Within HSE06, molybdenum(VI) oxide (MoO3) in P-62m, #189 is found to have a calculated minimum direct band gap of 3.65 eV. Measurements on MoO3 (orthorhombic alpha-MoO3, Pnma) find a smallest direct gap of 3.2 eV (nanostructure, diffuse reflectance spectroscopy). Within r²SCAN+rVV10, RbNaNi2Rh2AlSi3 in P4mm is found to have a bulk modulus B of 40 GPa. Within r²SCAN+rVV10, Hf2ZnBi2 in I4/mmm is found to have a formation enthalpy of -0.14 eV/atom. Within r²SCAN+rVV10, the (021) surface plane of sodium thiocarbonate (Na2CS3) in C2/c, #15 is found to have a surface energy γ of 0.31 J/m2. Within r²SCAN+rVV10, InGeTe2(10-11) surface in R-3m, #166 is found to have a work function Φ of 4.35 eV. LaBaSbO(100) surface in P4/nmm, #129 was studied in r²SCAN+rVV10, where its surface energy γ equals 0.76 J/m2. thallium(I) hexafluorosilicate (Tl2SiF6) in P6_3mc, #186 was studied in r²SCAN, where its shear modulus equals 8 GPa and its Young modulus equals 22 GPa. CuYS2 in C2/m, #12 was studied in r²SCAN+rVV10, where its V/N equals 20.0 Å3/atom. As measured, CuYS2 (Pnma) has a volume of 21.06 Å³/atom (diffraction). Within r²SCAN, BeMn15MgCa7P16 in P1, #1 is found to have a calculated VBM–CBM gap of 0.62 eV. TiZnSiO5 in Cc, #9 was studied in r²SCAN, where its electronic contribution to the dielectric constant from r2SCAN equals 4.76. Co13Zn2GeN3 in C2/m was studied in r²SCAN, where its calculated VBM–CBM gap equals 0.00 eV. Within r²SCAN, Ge9Sb2(001) surface in Pmma, #51 is found to have a work function Φ of 4.35 eV.